Calculated properties

compound & space group & system & method & remark & result & lab value \\
\hline
(110)-oriented Cu$_2$RhTi surface & No. 139 & - & r2SCAN+rVV10 & - & surface energy σ 2.50 J/m² & - \\
Bi$_8$In$_3$MoNb$_4$O$_{28}$ & No. 1 & - & DFT (r2SCAN) & - & average volume per atom 14.4 Å³ per atom & - \\
B$_4$CoFe$_3$ & No. 38 & - & DFT (r2SCAN) & - & B$_0$ 268 GPa & - \\
RuTe$_2$Th$_3$ & No. 123 & - & r2SCAN+rVV10 & the magnetic order is undecided & maximum local magnetic moment 0.54 μ_B; saturation magnetization 0.09 T; absolute DOS spin polarization at E$_F$ 35 %; energy change from FM to the most stable non-FM ordering 3 meV per magnetic atom & - \\
(113)-oriented Ge$_4$ScTi surface & No. 38 & - & r2SCAN+rVV10 & - & surface energy σ 1.36 J/m² & - \\
CaMn$_2$O$_4$ marokite & - & - & hybrid DFT (HSE06) & - & average volume per atom 10.9 Å³ per atom & volume = 10.91 Å³/atom (300 K, diffraction) \\
Ca$_{24}$Mg$_7$O$_{32}$Sn & No. 69 & - & DFT (r2SCAN) & - & ΔH$_f$ -3.01 eV/atom & - \\
CaF$_7$HfTl & No. 63 & - & DFT (r2SCAN) & - & magnetization M 0.00 μB per atom & - \\
Ca$_3$O$_6$U & No. 148 & - & hybrid DFT (HSE06) & - & ΔH$_f$ -3.30 eV/atom & Ca3O6U (phase not stated): formation enthalpy = -3305.4 kJ/mol (298.15 K, solution calorimetry) \\
Cd$_3$HgTe$_4$ & No. 121 & - & DFT (r2SCAN) & - & ΔH$_f$ -0.47 eV/atom & - \\
B$_2$MgO$_6$Zr & No. 148 & - & G0W0@r2SCAN (with r2SCAN's spin-orbit coupling added) & - & calculated E$_g$^dir (G0W0+SOC) 7.36 eV; calculated G0W0+SOC direct–fundamental gap difference 0.11 eV & - \\
HoNi2Al5 & Immm & interstitial C & revTPSS & 4f moments left out & interstitial carbon binding energy -1.43 eV; effective volume of one added carbon atom 13.9 Å^3; M$_{tot}$(host cell + one C atom) − M$_{tot}$(host cell) 0.00 μ_B & - \\
(113)-oriented Pt5CdAs surface & No. 123 & - & DFT (r2SCAN) & - & WF 5.12 eV & - \\
NaIn3As2Se2 & P-4m2 & - & r2SCAN+rVV10 & - & average volume per atom 29.2 Å³ per atom & - \\
TiV2O4 & Fd-3m & - & r2SCAN+rVV10 & - & ΔH$_f$ -2.81 eV/atom & - \\
Cl$_3$La$_3$O$_7$Si$_2$ & No. 4 & - & r2SCAN+U ΔSCF, scaled to measurement & - & est. first 4f-to-5d transition energy of Ce(III) in absorption 3.94 eV & - \\
scheelite CrLuO$_4$ & - & - & r2SCAN+U & - & calculated electronic band gap 0.52 eV & - \\
La$_2$ScSi$_2$ & No. 127 & - & DFT (r2SCAN) & - & ρ 4.92 g/cm3; formation energy with respect to competing phases 15 meV/atom; atomisation energy per atom 4.99 eV/atom; DOS at the Fermi level 0.59 per eV per atom & - \\
W3Mo & Fm-3m & dilute Ta solute & DFT (r2SCAN) & - & E$_{sol}$(Ta) -0.60 eV; enthalpy of dissolution per Ta atom at saturation 0.01 eV; ΔV$_{rel}$(Ta) 1.6 Å^3; solute–vacancy binding energy of tantalum -0.02 eV & - \\
CaGa$_2$S$_4$ & No. 66 & neutral S vacancy (V$_{\mathrm{S}}$) & DFT (r2SCAN) & - & ΔM$_{tot}$ per vacancy 0.00 μ_B & - \\
(001)-oriented Ba$_8$O$_{48}$Sr$_8$ThTi$_{15}$ surface & No. 44 & - & DFT (r2SCAN) & - & surface energy σ 1.05 J/m² & - \\
ZrNbGa & P63/mmc & - & DFT (r2SCAN) & - & G 72 GPa; modulus of elasticity 185 GPa & - \\
PdSO3 & P21/m & (001) surface & DFT (r2SCAN) & - & r2SCAN E$_{ads}$(H$_2$, molecular) -0.39 eV & - \\
(21-30)-oriented Hg$_2$KPd$_3$ surface & No. 191 & - & DFT (r2SCAN) & - & surface energy σ 0.83 J/m² & - \\
MgVO3 & Cmcm & - & DFT (r2SCAN) & - & ρ 2.95 g/cm3; formation energy with respect to competing phases -1 meV/atom; atomisation energy per atom 5.80 eV/atom & - \\
Hf6C5O & C2/m & (131) surface & RPBE & - & adsorption energy of intact H$_2$O (RPBE) -0.46 eV & - \\
As$_2$Ba$_2$Cd & No. 36 & - & the study of doping limits (r2SCAN, against HSE06's band edges) & - & n-type doping limit (E$_{CBM}$ − E$_F$) -0.366 eV; p-type doping limit above the VBM -0.29 eV & - \\
Sc6N5 & C2/m & - & DFT (r2SCAN) & - & ρ 4.09 g/cm3; formation energy with respect to competing phases -16 meV/atom; atomisation energy per atom 6.38 eV/atom; DOS at the Fermi level 0.20 per eV per atom & - \\
Al$_2$SrTe$_4$ & No. 97 & - & hybrid DFT (HSE06) & - & N$_v$*K* for holes (HSE06) 1.5; HSE06 hole effective mass along the lightest direction 0.25 m₀; HSE06 hole effective mass along the heaviest direction 1.22 m₀; minimum vertical separation between the two highest valence bands near the VBM (HSE06) 0.17 eV; assured HSE06 complexity factor for holes 1.5; assured valence-band density of states effective mass at the HSE06 level 0.68 m₀ & - \\
ZrTa2Se6 & P-31m & - & r2SCAN+D4 & - & magnetization M 0.00 μB per atom & - \\
(201)-oriented FeCoGe4 surface & No. 65 & - & DFT (r2SCAN) & - & WF 4.56 eV & - \\
Ag$_{16}$B$_{15}$GaSe$_{32}$ & No. 82 & - & r2SCANh & - & magnetization M 0.00 μB per atom & - \\